ZrAl3-type Pd3In [I4/mmm]
functional: r2SCAN
cell volume per atom: 16 Å3/atom

tetragonal CdMgSb₄Sn₂ [I4̄, No. 82], with the lattice vectors of MgZnSn₂Sb₄
functional: HISS
computed bandgap energy: 1.2 eV

Mg2TiPN4 [Fmm2]
functional: vdW-DF-C09
computed bandgap energy: 0.0 eV

triclinic Mg₂O₃Se₂Zn₃ [P1, No. 1]
functional: MACE-MPA-0 (machine-learned potential)
lowest q = 0 optical phonon frequency ν_opt (minus sign if imaginary): 84.69 1/cm

beta-elemental tin, +2.4% [001] uniaxial strain
functional: WC
electronic density of states near the Fermi level (within about 0.2 eV): 0.475 states/eV per atom
Fermi velocity averaged over the Fermi surface: 12.44 10⁵ m/s

orthorhombic PdTe₅ [Cmmm, No. 65]
functional: r2SCAN
remark: doubtful
electronic density of states near the Fermi level (within about 0.2 eV): 0.291 states/eV per atom

triclinic MgS₂Zn [P1, No. 1], P1 ordering
functional: PBEsol
cell volume per atom: 21 Å3/atom

CrB-type YGe [Cmcm]
functional: AM05
electronic density of states near the Fermi level (within about 0.2 eV): 0.496 states/eV per atom
Fermi velocity averaged over the Fermi surface: 4.785 10⁵ m/s

tetragonal OSr₂Te [P4/nmm, No. 129], under 4 GPa
functional: MGGAC
hole effective mass (harmonic mean over directions): 0.765 m_e
median optical transition energy E_med: 6.905 eV

tetragonal MoNb₃W₄ [P4/mmm, No. 123], -3% strain along the [110] axis, no transverse cell relaxation
functional: r2SCAN
reflectance R at λ = 589 nm: 58.07 %
n(589 nm): 3.255
imaginary refractive index (589 nm): 3.598
n(193 nm): 1.250
imaginary refractive index (193 nm): 3.536

trigonal AsB₆NP₄ [P3m1, No. 156]
functional: MACE-MPA-0 (machine-learned potential)
cell volume per atom: 11 Å3/atom

L12 Fe₃Ga, -0.75% [111] uniaxial strain
functional: r2SCAN
electronic density of states near the Fermi level (within about 0.2 eV): 0.389 states/eV per atom
Fermi velocity averaged over the Fermi surface: 3.608 10⁵ m/s
spin polarization near the Fermi level: -42.13 %
maximum spin magnetic moment on a single atom: 2.572 μB
strain energy Es: 0.494 meV atom⁻¹
σ_uniaxial (tensile > 0): -2.439 GPa
expt.: unstrained Fe3Ga (Fm-3m): ordered moment = 2.5 μB (for Fe)

rhombohedral Al₄CoPtRh₂ [R3̄m, No. 166]
functional: LDA
remark: doubtful: it includes the strain energy of another functional's geometry
E_f: -0.9 eV per atom

orthorhombic CuFe₂Zr₃ [Cmmm, No. 65]
functional: PET-OMat-S (machine-learned potential)
E_f: -0.2 eV per atom

monoclinic H₈SnSr₂ [C2/m, No. 12]
functional: PBEsol
cell volume per atom: 14 Å3/atom

tetragonal Co₃Ta [I4/mmm, No. 139]
functional: r2SCAN
remark: doubtful: it includes the strain energy of another functional's geometry
E_f: 0.0 eV per atom